Computed values

At the r2SCAN+U level, copper germanate (space group P21/c) shows a mean atomic volume of 10 Å^3/atom. As measured, CuGeO3 (Pmma) has a volume of 11.95 Å³/atom (diffraction).

At the r2SCAN meta-GGA level, OsRh3Be16Al4 intermetallic (space group P3m1) shows a bulk resistivity at room temperature of 21 μΩ-cm.

At the r2SCAN+U level, AlTi(BO3)2 (space group P2/c) shows a calculated minimum direct energy gap of 1.79 eV.

According to PBEsol, with HSE06's band energies, TlYTe2 (space group R-3m) (carriers: electrons) has an electron mobility along the highest-mobility axis (full matrix elements) of 41 cm²/Vs, a μe ⊥ c (tetragonal, trigonal or hexagonal) of 41 cm²/Vs, a μe ∥ c in a uniaxial crystal of 27 cm²/Vs, a weighted electron mobility of 180 cm²/Vs, an electron momentum scattering time of 18 fs and an abs(S) at ne = 10¹⁸ cm⁻³ (same model) of 590 uV/K.

At the phonons alone in r2SCAN, at 300 K level, Ti2CO (space group R-3m) shows a r2SCAN electron mean free path at 300 K of 6.0 nm.

At the r2SCAN meta-GGA level, NaBa4Be2Zr2B6O18Cl3 (space group P42nm) shows a mean atomic volume of 15 Å^3/atom.

According to HSE06 hybrid DFT, silver bismuth titanium oxide (AgBiTi2O6) (space group R3) has a calculated minimum direct energy gap of 3.92 eV, a calculated band gap with SOC of 3.51 eV, a D_calc of 7.07 g/cc and a ΔE vs. competing phases of 62 meV per atom.

According to Boltzmann equation in r2SCAN, rutile hafnium dioxide (space group P42/mnm) (temperature: 300) has a r2SCAN BTE lattice thermal conductivity at 300 K, averaged over x, y and z of 26.39 W/m·K, a lattice thermal conductivity along the least conductive direction at 300 K (r2SCAN) of 22.4 W/m·K, an anisotropy factor κ_lat(max)/κ_lat(min) at T = 300 K from the BTE with the r2SCAN meta-GGA of 1.54, a mean relative phonon linewidth at 300 K (BTE, r2SCAN) of 1.43 % and a wave-like tunneling fraction of the lattice thermal conductivity at 300 K from the Boltzmann transport equation with r2SCAN of 0.80 %. Experiment gives HfO2 (monoclinic, P21/c) a thermal conductivity of 1.14 W/(m K).

At the HSE06, on the structure from r2SCAN, of the electrons alone, at long wavelengths level, BaZnCl2F2 (space group Cmc21) shows an optical birefringence from the HSE06 hybrid functional of 0.056 and a refractive index from the HSE06 hybrid functional of 1.682.

At the r2SCAN meta-GGA level, TiNb3 intermetallic (space group R-3m) shows a mean atomic volume of 18 Å^3/atom.

At the r2SCAN meta-GGA level, vanadium digermanide (space group P6222) shows a B0 of 145 GPa.

According to r2SCAN+rVV10, Cs5OsTa4OF29 (space group P1) has a formation energy from the elements of -3.3 eV/atom.

At the r2SCAN+rVV10 level, lanthanum titanium nitride (LaTiN2) (space group P4/nmm) shows a net magnetic moment μ of 0.0 Bohr magnetons per atom.

At the HSE06 hybrid DFT level, dichromium trisulfide (space group R-3c) (temperature: 300) (remark: without scattering by spins) shows a κL along the highest-κL direction (BTE, HSE06, 300 K) of 33.20 W/m·K, an isotopically pure mean κL at 300 K (HSE06, BTE) of 28.69 W/m·K, an a-axis lattice thermal conductivity at 300 K (BTE, HSE06) of 25.26 W/m·K, a κ_lat along the b axis at 300 K from the phonon Boltzmann equation in HSE06 of 25.26 W/m·K and a phonon thermal conductivity along c at 300 K from Boltzmann transport calculations with the HSE06 hybrid functional of 33.20 W/m·K. In experiments on Cr2S3 (phase not stated), the thermal conductivity is 2.43 W/(m K).

At the r2SCAN meta-GGA level, lithium nickel oxide (LiNi4O5) (space group C2/m) (remark: the magnetic order is undecided) shows a net magnetic moment μ of 0.1 Bohr magnetons per atom.

According to HSE06 hybrid DFT, wurtzite beryllia (temperature: 300) has a κL along the highest-κL direction (BTE, HSE06, 300 K) of 392.23 W/m·K, an isotopically pure mean κL at 300 K (HSE06, BTE) of 396.40 W/m·K, a 4ph share of the total scattering rate of heat-carrying phonons at 300 K (HSE06 phonon BTE) of 5.0 %, a phonon mean free path at 50% cumulative lattice thermal conductivity at 300 K (BTE, HSE06) of 105.1 nm, an a-axis lattice thermal conductivity at 300 K (BTE, HSE06) of 392.23 W/m·K and a κ_lat along the b axis at 300 K from the phonon Boltzmann equation in HSE06 of 392.23 W/m·K. In the lab, it shows a thermal conductivity of 370 W/(m K) (bromellite, in the basal plane).

According to derived from first-order quasi-harmonic phonons in HSE06 (with r2SCAN's k-mesh correction), wurtzite-derived zinc silicon nitride has a relaxation strength for thermoelastic damping at 300 K from HSE06 of 3.65 parts per thousand.

At the GGA-PBEsol level, Rh7Ag2In8 intermetallic (space group I4/mmm) shows a formation energy from the elements of -0.4 eV/atom.

At the r2SCAN+rVV10 level, GeW2S6 (space group P-3m1) shows a formation energy from the elements of -0.7 eV/atom.

According to r2SCAN+rVV10, SeO2 (space group Ama2) has a mean atomic volume of 14 Å^3/atom. When SeO2 (P42/mbc) is measured, the volume is 14.58 Å³/atom (139 K, diffraction).

According to r2SCAN+rVV10, ordered RbBr0.5Cl2.5 (10-14) (space group R-3m) has a surface energy σ of 0.2 J m-2.

According to r2SCAN meta-GGA, lithium tungsten oxide (space group P2/c) has a mean atomic volume of 11 Å^3/atom. Experiment gives Li2WO4 (C2/c) a volume of 10.36 Å³/atom (diffraction).

According to r2SCAN meta-GGA, potassium copper cadmium telluride (KCuCdTe2) (space group Pnma) has a calculated bandgap of 0.7 eV.

According to r2SCAN+U, Pt2TiO6 (space group P42/mnm) (temperature: 300) has a r2SCAN+U Boltzmann-transport lattice thermal conductivity κl along the highest-κ direction at 300 K of 36.34 W/m·K, a directionally averaged isotopically pure lattice thermal conductivity κ_lat at 300 K from the Boltzmann transport equation with r²SCAN+U of 30.26 W/m·K, a 4-phonon to total scattering rate ratio τ_4ph⁻¹/τ_tot⁻¹ for heat-carrying modes (phonon BTE, r2SCAN+U, 300 K) of 3.5 %, a r2SCAN+U BTE phonon MFP at 50% thermal conductivity accumulation at 300 K of 85.5 nm, a κL along a at 300 K (BTE, r2SCAN+U) of 26.68 W/m·K and a r2SCAN+U phonon thermal conductivity in the b direction at 300 K from the Boltzmann transport equation of 26.68 W/m·K.

According to r2SCAN meta-GGA, lanthanum indium oxide (La2InO2) (space group I4/mmm) has a net magnetic moment μ of 0.0 Bohr magnetons per atom.

According to r2SCAN meta-GGA, Mo3N2 (space group P63/mmc) has a net magnetic moment μ of 0.0 Bohr magnetons per atom.

According to r2SCAN meta-GGA, the (010) surface of VNiPt2 (space group Pmmn) (no spin) has a surface energy σ of 2.1 J m-2.

According to Boltzmann equation in PET-MAD, on a structure that the potential relaxed and DFT didn't, GaB4N5 (space group P3) (temperature: 300, grain: 20) has an orientationally averaged lattice thermal conductivity κ_lat with grain-boundary scattering (d = 20 nm, T = 300 K, ML potential, BTE) of 9.92 W/m·K.

According to r2SCAN with independent particles and HSE06's gap, Cr2O4F (space group C2/c) (gap: HSE06, wavelength: 193, thickness: 500) has a variation of the optical absorption onset with polarisation of 0.22 eV, an absorption coefficient at 193 nm of 77.13 per μm, a theoretical maximum solar cell efficiency for a film 500 nm thick of 3.7 %, an IPA optical dielectric constant of 5.00 and an Abbe number (νd) of 9.4.

At the a photodiode's simulation (drift-diffusion, with HSE06's gap and AMSET on r2SCAN's bands) level, Th5SnO12 (space group Pca21) (wavelength: 248, thickness: 2000, diameter: 80, bias: 5, gap: HSE06, bands: semilocal) shows a bandwidth (BW) as a photodiode of 3.32 GHz, a QE at 248 nm of 99 %, an efficiency-bandwidth product of 3.30 GHz and a saturation current density J_sat of 687.7 A/cm².

At the r2SCAN meta-GGA level, rhenium rhodium boride (Re2RhB) (space group Cmcm) shows a D_calc of 16.55 g/cc, a ΔE vs. competing phases of 122 meV per atom, a cohesive energy of the solid of 6.85 eV/atom and an electronic DOS g(EF) of 0.63 per eV per atom.

According to r2SCAN meta-GGA, Lu2Sc2SiBiTe2 (01-18) (space group R-3m) has a surface energy σ of 0.6 J m-2.